We ran DFT-r2SCAN on Ga6AlN2As5 [Cm] (-3.6% uniaxial strain along [010]) (remark: doubtful: the gap is so narrow that the bands may be crossed or inverted) and found that its calculated smallest direct gap is 0.137 eV.
We ran DD-r2SCANH on Rb₂MoOCl₅ [I4mm, #107] (+2% biaxial strain in the (110) plane) and found that its largest spin moment on one atom is 0.942 μB.
We ran DFT-PBEsol on Rh₂CoPtAl₄ [R3̄m, #166] (-1% biaxial strain in the (0001) plane) and found that its lattice constant a is 4.147 Å, its lattice constant c is 20.70 Å, its density is 9.170 g/cm³, its mean distance to the nearest neighbour is 2.511 Å, its shortest distance from Al to its first shell of neighbours is 2.486 Å and its longest distance from Al to its first shell of neighbours is 3.075 Å.
When ordered Ba₂Zn₀.₅Cd₀.₅ [P4/nmm, #129] is calculated with vdW-DF-cx, the density of states within about 0.4 eV of the Fermi level is 0.866 states/eV per atom.
We ran rev-vdW-DF2 on NbI5 [P-1] (at 4 GPa) and found that its hole mass (harmonic mean over directions) is 0.351 m_e.
We ran HSE06+D3 on CS₂ [Pnma, #62] and found that its calculated band gap is 4.2 eV.
We ran optB88-vdW on CaIrIn2 [Cmcm] (remark: doubtful: it includes the strain energy of another functional's geometry) and found that its formation energy is -0.5 eV/atom.
We ran AM05 on HfPdFeGa [I-4m2] (+3.6% shear strain between [001] and [110]) and found that its magnetic moment is 0.0 μB/atom.
When WAlO4 [Imm2] is calculated with PET-MAD-S 1.6 (machine-learned potential), the volume is 10 Å³/atom. In the lab, WAlO4 (C2/m) shows a volume of 9.78 Å³/atom (diffraction).
When Al₃BiTe₂ [I4/mmm, #139] (on the lattice of In3BiTe2) is calculated with DFT-PBEsol, the density of states within about 0.2 eV of the Fermi level is 0.408 states/eV per atom.
When KRbU₂O₆ [Fm3̄m, #225] (+2% uniaxial strain along [111]) is calculated with DFT-PBEsol, the largest spin moment on one atom is 1.054 μB, the median energy of the optical transitions is 6.417 eV, the energy relative to the unstrained cell is 2.557 meV/atom and the uniaxial stress, positive in tension is 2.714 GPa.
When Rh₃Co [Pm3̄m, #221] is calculated with DFT-PBEsol, the density of states within about 0.2 eV of the Fermi level is 1.522 states/eV per atom, the mean Fermi velocity is 3.355 10⁵ m/s, the spin polarisation near the Fermi level is 2.43 %, the largest spin moment on one atom is 1.779 μB, the magnetocrystalline anisotropy (positive for an easy axis) is 0.000 meV/atom and the magnetocrystalline anisotropy per volume (positive for an easy axis) is 0.000 MJ/m³.
We ran DFT-PBEsol on RuAg₃Co₂ [P3m1, #156] and found that its magnetic moment is 0.6 μB/atom.
When AuCl₃ [P2₁/c, #14] (at 2 GPa) is calculated with rev-vdW-DF2, the electron effective mass is 1.69 m_e.
We ran MACE-MPA-0 (machine-learned potential) on CdBi₂O₄ [C2/m, #12] and found that its formation energy is -1.2 eV/atom.
When ReNi₇ [P6̄m2, #187] is calculated with MS-B86bl, the formation energy is 0.1 eV/atom.